DFT results

Calculations on N replacing C (NC) in monoclinic Ca2C3 (C2/m, #12) with a hydrogen-like model (on r2SCAN+rVV10's band mass) (remark: a hydrogen-like estimate) yield a dopant donor level below the conduction-band bottom of 0.03 eV and a defect's deepest level, from the nearer band edge of 0.03 eV.
Calculations on monoclinic Li2Al2GeTe6 (C2, #5) with r2SCAN+rVV10 yield a volume of 30.6 Å³/atom.
With r2SCAN, we obtain for Y4Ni3Si (Pmm2) a volume of 20.8 Å³/atom.
With r2SCAN, we obtain for the (201) face of orthorhombic CaGe2O5 an ionization potential of 6.95 eV.
Calculations on Cd2Ta2O7 (Fd-3m) with DD-r2SCANH with spin-orbit coupling yield an excess of the least direct gap over the band gap by DD-r2SCANH of 0.41 eV.
With r2SCAN, we obtain for monoclinic SmBO3 (C2/c, #15) a shear modulus of 47 GPa and a Young's modulus of 125 GPa.
Calculations on ZnPd(BO3)2 (R-3) with r2SCAN+rVV10 yield a magnetic moment of 0.00 μB/atom.
With r2SCAN, we obtain for hexagonal Ti5PtB8 (P-6m2, #187) a shear modulus of 156 GPa and a Young's modulus of 385 GPa.
Calculations on tetragonal TaW3Bi (P4/nmm, #129) with r2SCAN+rVV10 yield a magnetic moment of 0.00 μB/atom.
Calculations on rhombohedral Mg13Al2O16 (R-3m, #166) with r2SCAN yield a volume of 9.4 Å³/atom.
With r2SCAN, we obtain for orthorhombic Co2SeS3 (P2_12_12_1, #19) a bulk modulus of 109 GPa.
With r2SCAN+rVV10, we obtain for rhombohedral Sr4LaSbTe2Se2 (R3m, #160) a formation energy of -2.03 eV/atom.
Calculations on W2Ru5GeB2 (P4/mbm) with r2SCAN yield a volume of 12.4 Å³/atom.
With r2SCAN+rVV10, we obtain for graţianite (Bi2MnS4) a density of 6.11 g/cm³, an energy above competing phases of -1 meV/atom and a cohesive energy of 3.62 eV/atom.
Calculations on orthorhombic Cs3Pt6Sn2Ge4 (Fmmm, #69) with r2SCAN yield a density of 8.32 g/cm³, an energy above competing phases of -7 meV/atom, a cohesive energy of 4.41 eV/atom and a states at Fermi level of 0.24 per eV per atom.
Calculations on tetragonal Sn2O(SO4) (P-42_1c, #114) with r2SCAN yield a magnetic moment of 0.00 μB/atom.
With r2SCAN, we obtain for beta-SiB3 a magnetic moment of 0.00 μB/atom.
In experiments on Cs2O (R-3m), the band gap is 1.65 eV (powder, 4.2 K, optical absorption). Calculations on cubic Cs2O (Fd-3m, #227) with HSE06 yield a computed band gap of 2.21 eV.
With r2SCAN, we obtain for the (310) face of tetragonal NaCu4Cd2ZnGa4 (P4/mbm, #127) a surface energy of 0.87 J/m2.
Calculations on the (11-2) face of monoclinic La2Th3O (C2/m, #12) with r2SCAN yield a surface energy of 0.94 J/m2.
With r2SCAN, we obtain for trigonal Zr2Au2N (P-3m1, #164) a shear modulus of 44 GPa and a Young's modulus of 120 GPa.
Calculations on rhombohedral MoOs2Ir2 (R-3m, #166) with LDA yield a formation energy of 0.03 eV/atom.
With r2SCAN, we obtain for hexagonal Y2RhAs2 (P6_3/mmc, #194) a magnetic moment of 0.00 μB/atom.
Calculations on the (21-30) surface of Pd3AgSn4 (P63/mmc) with r2SCAN yield a surface energy of 0.99 J/m2.